{"formula": "wurtzite CdS", "sg": "P63mc", "case": "(10-10) surface, 14.6 Å film", "xc": "r2SCAN", "valence band maximum below the vacuum level [eV]": 6.2, "experimental value": "CdS (P63mc): ionisation energy = 7.26 eV (photoemission)"}
{"formula": "β-Ga2O3", "sg": "C2/m", "case": "(100) surface, 6.1 Å film", "xc": "LDA", "valence band maximum below the vacuum level [eV]": 7.5}
{"formula": "BAs (boron arsenide)", "case": "(110)-cut slab, around 14 angstroms thick, outermost arsenic swapped out for nitrogen", "xc": "PBEsol", "valence band maximum below the vacuum level [eV]": 4.7}
{"formula": "(11-20)-oriented wurtzite beryllium selenide surface", "case": "film 11.0 angstroms in thickness", "xc": "PBE", "valence band maximum below the vacuum level [eV]": 6.0}
{"formula": "(001)-oriented perovskite magnesium metagermanate surface", "case": "film 7.4 angstroms in thickness", "xc": "r2SCAN", "valence band maximum below the vacuum level [eV]": 7.0}
{"formula": "(11-20)-oriented Hg1 Te2 Zn1 surface", "sg": "R3m, rhombohedral", "case": "film 6.7 angstroms in thickness", "xc": "r2SCAN+D4", "valence band maximum below the vacuum level [eV]": 5.3}
{"formula": "Pd2TeSe3", "sg": "P21", "case": "(100) surface, 12.1 Å film", "xc": "r2SCAN", "valence band maximum below the vacuum level [eV]": 5.0}
{"formula": "(11-20)-oriented As4 Ga5 Sb1 surface", "sg": "R3m, rhombohedral", "case": "film 8.3 angstroms in thickness", "xc": "AM05", "valence band maximum below the vacuum level [eV]": 4.7}